Simulation summary

1. BeGePAs (R3m), neutral As-on-Ge antisite, 28-atom cell: DFT (LDA) density of states within about 0.4 eV of the Fermi energy 0.130 states/eV per atom
2. InSbTe3 (R3m), neutral Te-on-In antisite, 35-atom cell, from the pure elements: r2SCAN+D3(BJ) (remark: doubtful: it includes the strain energy of another functional's geometry) formation energy E_f 1.37 eV
3. CdBrI, sheet, under -0.8% of biaxial strain in its plane: PBEsol+D3 (remark: doubtful) electron affinity χ 3.84 eV
4. ordered AlP0.5As0.5 (R3m, rhombohedral): DFT-PBE computed band-gap energy 1.40 eV
5. bcc indium metal(001) surface, 7.6 Å film: DFT-PBE vacuum work function 3.85 eV; vs lab value: In (I4/mmm): work function = 4.12 eV
6. ordered In0.5Ga0.5Se (P-3m1, trigonal): PBE+D3(BJ) effective mass of electrons 0.08 m₀
7. cadmium dichloride (R-3m, rhombohedral): DFT (LDA) V/N 23.4 Å^3/atom; vs lab value: volume = 24.94 Å³/atom (diffraction)
8. WMoSe2Te2 (P-6m2), neutral Mo vacancy, under -0.75% of biaxial strain in the (0001) plane (on the ordered crystal's own axes), 24-atom cell, from the pure elements: MACE-MPA-0 (machine-learned potential) (remark: doubtful: it includes the strain energy of another functional's geometry) formation energy E_f 3.65 eV
9. ordered Si0.5Ge1.5N2O (P1, triclinic): DFT-PBE enthalpy of mixing ΔH_mix from the Cmc21 end members Ge2N2O and Si2N2O 2.482 meV per atom
10. nitrate of potash phase IV(010) surface (Pnma, orthorhombic), 5.3 Å film: DFT (LDA) mean nearest-neighbour distance 1.536 Å, slab thickness d between the centres of the outermost atoms 4.535 Å, min. internuclear distance 1.243 Å
11. SnSiO4 (P-421m), neutral O vacancy (next to 2 Si and 1 Sn), 24-atom cell: DFT-PBE mean outward relaxation of the nearest neighbours around the defect -0.018 Å, maximum host-atom displacement Δr_max 0.597 Å
12. LaCo2Ni2Zn (Ama2): DFT-PBEsol average distance from Co to its 6 nearest neighbors 2.442 Å
13. InTaS2Se2 (P2_1/c, monoclinic): DFT (r2SCAN) density of states within about 0.4 eV of the Fermi energy 0.245 states/eV per atom
14. ordered W0.5Mo0.5 (Imma, orthorhombic), neutral W antisite on the Mo site, 36-atom cell, W-rich: DFT (r2SCAN) formation energy E_f 0.01 eV
15. In5GaSe6, free-standing 2D crystal: optB86b-vdW (remark: doubtful) ionization potential (IP) 6.04 eV
16. TiGeSi(010) surface (Imm2, orthorhombic), 7.0 Å film: vdW-DF-C09 density of states within about 0.2 eV of the Fermi energy 0.582 states/eV per atom